First-principles data

compound  space group  case  theory  remark  result  measured
barium aluminum hafnium oxide (BaAl$_2$HfO$_6$)  R32, No. 155  -  r2SCAN  -  electron effective mass 0.60 m_0  -
Pb$_7$SSe$_5$Te  R3m, No. 160  -  HSE06  doubtful: it includes the strain energy of another functional's geometry  formation energy from the elements -0.58 eV/atom  -
intermetallic Ag$_2$CuSn  P4/mmm, No. 123  -  PET-OMat-S (machine-learned potential)  -  lowest zone-centre optic mode frequency (negative when imaginary) 55.79 cm⁻¹  -
CsCl-type CsBr  Pm-3m  -1.6% biaxial strain in the (110) plane  TPSS  doubtful  reciprocal of the direction-averaged inverse hole effective mass 1.306 m_0  -
Pb3GeHg2Te6  Cmmm  -  r2SCAN  -  density 8.201 g cm⁻³; average nearest-neighbor distance 3.075 angstrom; unit cell dimension a 6.326 angstrom; unit cell dimension b 18.78 angstrom; lattice parameter c 6.343 angstrom; avg. NN distance at the Ge site (6 neighbors) 3.099 angstrom  -
GaVO4  I41/amd  -  N12-SX  -  strong-absorption onset (α = 10 μm⁻¹) 4.965 eV; reflectivity at 589 nm 13.34 %; index of refraction at 589 nm 2.151; k at 589 nm 0.000; index of refraction at 193 nm 2.400; k at 193 nm 0.955  -
Cd4Sb2Te  I4/mmm  -  r2SCAN  -  density 5.941 g cm⁻³; average nearest-neighbor distance 2.762 angstrom; unit cell dimension a 5.653 angstrom; lattice parameter c 14.36 angstrom; avg. NN distance at the Te site (6 neighbors) 2.832 angstrom  -
intermetallic Zr$_5$IrIn$_4$  P4/mmm, No. 123  -  r2SCAN  -  density 8.733 g cm⁻³; average nearest-neighbor distance 3.031 angstrom; unit cell dimension a 3.110 angstrom; lattice parameter c 21.78 angstrom; average distance from the Zr site to the atoms in its nearest-neighbour shell 3.082 angstrom  -
intermetallic Ag$_4$AlGa  Pmc2$_1$, No. 26  -  r2SCAN  -  average volume per atom 16.7 Å3/atom  -
C$_9$H$_8$ClNO$_3$  P$\bar{1}$, No. 2  P = 1.5 GPa  r²SCAN+D3(BJ)  doubtful: the cell isn't fully relaxed  average volume per atom 9.5 Å3/atom  C9H8ClNO3 (P-1) at ambient pressure: volume = 10.76 Å³/atom (120 K, diffraction)
OsSn2  I4/mcm  +3% uniaxial strain along [100]  PET-MAD-S 1.6 (machine-learned potential)  -  average volume per atom 19.9 Å3/atom  -
BCaNPd  P4/nmm, No. 129  -  rMS-RPBEl  -  formation energy from the elements -0.88 eV/atom  -
intermetallic CoSn$_2$  I4/mcm, No. 140  uniaxial strain ε = -0.75% along [001]  vdW-DF3-opt2  -  density of states within about 0.2 eV of the Fermi energy 0.495 states/eV per atom  -
intermetallic Sr$_2$CoAl  R3m, No. 160  -  r2SCAN  -  elastic tensor component C$_{13}$ 9.74 GPa; elastic tensor component C$_{33}$ 36.31 GPa; elastic tensor component C$_{44}$ 4.30 GPa; polycrystalline Poisson's ratio ν (Hill average) 0.358; longitudinal sound velocity v$_l$ (polycrystalline) 3.259 km/s; polycrystalline shear wave velocity 1.532 km/s  -
magnesium zinc fluoride (MgZn$_2$F$_6$)  P$\bar{3}$1m, No. 162  -  CHGNet 0.3.0 (machine-learned potential)  -  elastic tensor component C$_{44}$ 45.26 GPa; polycrystalline Poisson's ratio ν (Hill average) 0.334; longitudinal sound velocity v$_l$ (polycrystalline) 5.717 km/s; polycrystalline shear wave velocity 2.854 km/s; Debye temperature from elastic constants 419.2 K  -
cubic perovskite O$_3$SrTa  Pm$\bar{3}$m, No. 221  +3% (110) biaxial strain  AM05  -  average volume per atom 13.4 Å3/atom  -